Simulation summary

DFT-r2SCAN gives orthorhombic Hf$_{3}$Au$_{2}$N$_{2}$ in Pmmn, No. 59 a magnetic moment of 0.00 μB/atom.
a hybrid's calculation of manganese's light (HSE06 ΔSCF on r2SCAN+U's structure, scaled to measurement) gives orthorhombic Ag$_{2}$ZnCl$_{4}$ in Pnma, No. 62 an energy of Mn²⁺'s emission of 2.32 eV.
DFT-r2SCAN gives tetragonal Li$_{17}$Al$_{17}$As$_{4}$Se$_{8}$S$_{20}$ in P-42m, No. 111 a shear modulus of 25 GPa and a Young's modulus of 65 GPa.
DFT-r2SCAN gives orthorhombic MnCo$_{3}$Si$_{6}$ in Immm, No. 71 a bulk modulus of 223 GPa.
the study of doping limits (r2SCAN, against HSE06's band edges) predicts that orthorhombic K$_{3}$AuO$_{2}$ in Ibam, No. 72 has a n-type doping limit below the conduction-band bottom of 1.44 eV.
r2SCAN+rVV10, against HSE06's band edges gives the Al$_\text{Si}$ defect in orthorhombic Zn$_{2}$SnSiN$_{4}$ in Pna2$_{1}$, No. 33 a defect's deepest level, from the nearer band edge of 0.49 eV and a Al's acceptor level above the valence-band top of 0.49 eV.
DFT-HSE06 predicts that monoclinic Ag$_{18}$TcOI$_{4}$F$_{16}$ in P2/m, No. 10 has a computed least direct gap of 1.34 eV.
DFT-HSE06 predicts that tetragonal ZnBeTe$_{2}$ in P-4m2, No. 115 has a computed band gap of 2.53 eV.
DFT-r2SCAN predicts that Rh16Ge15B in Pm has a computed band gap of 0.00 eV.
DFT-r2SCAN predicts that SrGa2SiO6 in P21/c has a density of 4.97 g/cm³, an energy above competing phases of 33 meV/atom and a cohesive energy of 5.57 eV/atom.
DFT-r2SCAN gives triclinic TiB$_{4}$O$_{2}$N$_{4}$ in P-1, No. 2 a volume of 10.4 Å³/atom.
r2SCAN+rVV10 gives monoclinic B$_{2}$TeF$_{6}$ in C2, No. 5 a bulk modulus of 11 GPa.
DFT-r2SCAN gives the neutral Va$_\text{Ta}$ defect in monoclinic NaLi$_{2}$TaO$_{4}$ in C2/c, No. 15 a change of the net moment by a vacancy of 1 μB.
DFT-r2SCAN gives rhombohedral Au$_{2}$Ti$_{2}$Ta$_{2}$N$_{3}$ in R-3m, No. 166 a density of 13.07 g/cm³, an energy above competing phases of 147 meV/atom, a cohesive energy of 6.23 eV/atom and a states at Fermi level of 0.25 per eV per atom.
r2SCAN+rVV10 gives trigonal MgInAsTe in P-3m1, No. 164 a density of 5.28 g/cm³, an energy above competing phases of 176 meV/atom, a cohesive energy of 3.03 eV/atom and a states at Fermi level of 0.24 per eV per atom.
r2SCAN+rVV10 gives rhombohedral ScAl$_{2}$Se$_{4}$ in R-3m, No. 166 (spin-unpolarized) a formation energy of -1.21 eV/atom.